According to HSE06, CsLi2BaCl5 in P4/mmm has a calculated least direct gap of 6.39 eV.

According to HSE06, beta-indium monoselenide in P6₃/mmc, #194 has a calculated least direct gap of 1.20 eV. Measurements on InSe (P63/mmc) find a band gap of 1.28 eV.

At the HSE06+D3 level, copper(I) tetrabromoaluminate in P4̄2c, #112 shows a calculated least direct gap of 4.17 eV, a density of 4.12 g/cm³ and an energy above competing phases of -13 meV/atom. In experiments on CuAlBr4 (P-42c), the optical gap is 4.39 eV (powder, diffuse reflectance onset).

According to HSE06, PbFCl-type strontium fluorochloride has a calculated least direct gap of 7.34 eV.

At the HSE06 level, silver iodide in P6₃/mmc, #194 shows a calculated least direct gap of 2.09 eV. Measurements on AgI (wurtzite, P63mc) find a band gap of 2.8 eV (300 K).

At the HSE06 level, CuYBaS₃ in Cmcm, #63 shows a calculated least direct gap of 2.37 eV.

According to HSE06, IrSbAs in P2₁/c, #14 has a calculated least direct gap of 1.01 eV.

At the HSE06 level, ZnK₂I₂F₂ in I4/mmm, #139 shows a calculated least direct gap of 3.77 eV.

At the r2SCAN level, yttrium sulfide in Pnma, #62 shows a calculated least direct gap of 1.16 eV. Experiment gives Y2S3 (monoclinic, P21/m) a band gap of 2.58 eV.

According to HSE06, NaNbN2 in Pna21 has a calculated least direct gap of 3.64 eV.

At the HSE06 level, magnesium metaborate in Pbcn, #60 shows a calculated least direct gap of 7.34 eV, a density of 2.63 g/cm³ and an energy above competing phases of 77 meV/atom.

At the r2SCAN level, NaBiC₂O₆ in R3̄, #148 shows a calculated least direct gap of 4.42 eV and a calculated band gap with spin-orbit coupling of 3.43 eV.

At the HSE06 level, CsNbO3 in Pbcm shows a calculated least direct gap of 5.62 eV.

At the HSE06 level, lead carbonate in R3m, #160 shows a calculated least direct gap of 4.95 eV and a calculated band gap with spin-orbit coupling of 4.55 eV. In the lab, PbCO3 (Pnma) shows a band gap of 4.4 eV.

According to HSE06, delafossite silver indium oxide has a calculated least direct gap of 2.54 eV, a density of 7.14 g/cm³ and an energy above competing phases of -30 meV/atom. In experiments on it, the smallest direct gap is 3.0 eV (3-layer polytype, powder, diffuse reflectance).

At the PBEsol level, BiAsO3 in Pna21 shows a calculated least direct gap of 2.93 eV.

At the r2SCAN level, aluminum tantalate in C2/m, #12 shows a calculated least direct gap of 4.98 eV.

At the HSE06 level, LaBiS2Cl2 in Pmn21 shows a calculated least direct gap of 2.58 eV.

According to HSE06, Na₂CsHSe₂ in I4mm, #107 has a calculated least direct gap of 3.18 eV.

At the HSE06 level, InAlSb2 in P-4m2 shows a calculated least direct gap of 1.26 eV.

At the HSE06 level, lithium orthoniobate in C2, #5 shows a calculated least direct gap of 4.56 eV.

At the HSE06 level, NbTlOF₄ in C2, #5 shows a calculated least direct gap of 5.14 eV and a calculated band gap with spin-orbit coupling of 5.07 eV.

According to HSE06, In₂ZnCsSb₃ in P4₂/mmc, #131 has a calculated least direct gap of 0.48 eV.

According to HSE06, vacancy-ordered double perovskite K2PdCl6 in Fm-3m has a calculated least direct gap of 2.17 eV.

According to r2SCAN, Mg2W3O8 in P63mc has a calculated least direct gap of 2.19 eV.

According to r2SCAN, brannerite-type MgV2O6 in C2/m has a calculated least direct gap of 3.01 eV.

At the HSE06 level, double perovskite MoMgBa₂O₆ shows a calculated least direct gap of 3.51 eV. As measured, MoMgBa2O6 (Fm-3m) has a band gap of 2.7 eV (powder, diffuse reflectance).

At the HSE06 level, CaYPS in P4/mmm shows a calculated least direct gap of 0.47 eV and a density of 3.48 g/cm³.

At the HSE06+D3 level, CdNaAs in Pnma, #62 shows a calculated least direct gap of 0.42 eV, a density of 5.49 g/cm³ and an energy above competing phases of -135 meV/atom.

According to r²SCAN+rVV10, BiCaO₂Br in C2/m, #12 has a calculated least direct gap of 3.83 eV.

According to r2SCAN, sodium bismuth titanate in P1, #1 has a calculated least direct gap of 3.00 eV. As measured, Bi0.5Na0.5TiO3 (rhombohedral perovskite, R3c) has a band gap of 3.07 eV (powder, UV-vis absorption).

At the r²SCAN+rVV10 level, CaBaNH in R3̄m, #166 shows a calculated least direct gap of 2.23 eV.